Q: What does PBE give for RbInTi2O6 (space group I-42m, no. 121) (under an applied pressure of 4 GPa)?
A: The hole mass (harmonic mean over directions) is 1.297 m_e.

Task: estimate the GFN1-xTB (tight binding) result for TiMoS3Se (space group P3m1) (-0.75% biaxial strain in the (0001) plane) (remark: doubtful: it relaxed to a cell whose proportions differ from the given one's by over 8%).
Answer: volume 17.9 Å³ per atom

When PbBr2 (Pnma) is measured, the optical gap is 3.93 eV (8 K, two-photon excitation spectroscopy).
Q: What does HSE06 give for orthorhombic lead bromide?
A: The calculated band gap is 4.06 eV.

Q: What does MACE-MPA-0 (machine-learned potential) give for Cd5Zn2SSe6 (space group R3m, no. 160) (+4.5% (10-10) biaxial strain)?
A: The energy relative to the unstrained cell is 23.74 meV/atom and the mean in-plane stress, positive in tension is 3.026 GPa.

Task: estimate the r²SCAN result for BaPbHf2O6 (space group Cm, no. 8) (remark: doubtful).
Answer: energy of formation -3.20 eV per atom

Q: What does PBE give for MgRu2 (space group Fd-3m, no. 227)?
A: The net moment is 0.28 μB per atom.

As measured, AlN (F-43m) has a smallest direct gap of 5.93 eV (film, spectroscopic ellipsometry).
Q: What does GW (G₀W₀@PBE) give for zinc-blende aluminum nitride?
A: The calculated smallest direct gap is 5.761 eV.

Q: What does r²SCAN+rVV10 give for hexagonal Sb2Te (space group P-3m1, no. 164) (+1% equibiaxial strain in (0001), other strain components zero)?
A: The calculated band gap is 0.00 eV.

Task: estimate the PBEsol result for Ga6P5As (space group P-4m2, no. 115) (+1% axial strain along [100] at fixed cross-section) (remark: doubtful).
Answer: mean electron mass 0.32 electron masses

Task: estimate the PBEsol result for Y3Sc2Al3N8 (space group Cm, no. 8).
Answer: mean electron mass 0.73 electron masses

Q: What does PBE give for TaNbP2 (space group Imm2)?
A: The energy of formation is -0.99 eV per atom.

Task: estimate the MACE-MPA-0 (machine-learned potential) result for CuInPI (space group I212121, no. 24) (sheared by +3% between the [010] and [001] axes).
Answer: energy relative to the unstrained cell 1.076 meV/atom and shear stress 0.413 GPa

Q: What does PBEsol give for In2GaSb3 (space group I-4m2, no. 119)?
A: The elastic constant C44 is 29.01 GPa, the Poisson's ratio (Hill average) is 0.286, the Vickers hardness (empirical estimate) is 3.405 GPa, the longitudinal speed of sound in a polycrystal is 3.650 km/s, the transverse speed of sound in a polycrystal is 1.998 km/s and the elastic Debye temperature is 207.7 K.

Q: What does CHGNet 0.3.0 (machine-learned potential) give for LuIn3 (space group Pm-3m, no. 221)?
A: The shear modulus (Hill average) is 5.51 GPa, the Young's modulus (Hill average) is 16.02 GPa, the elastic constant C11 is 62.48 GPa, the elastic constant C12 is 55.15 GPa, the elastic constant C44 is 7.24 GPa and the Poisson's ratio (Hill average) is 0.454.

Experimentally, CuInS2 (I-42d) has a formation enthalpy of -221.7 kJ/mol.
Task: estimate the r²SCAN result for copper indium sulfide (CuInS2) (space group P3m1, no. 156).
Answer: energy of formation -0.58 eV per atom

Q: What does PBE give for BaMnAsBi (space group I-4m2) (on the lattice of BaMnSbBi)?
A: The net moment is 0.00 μB per atom.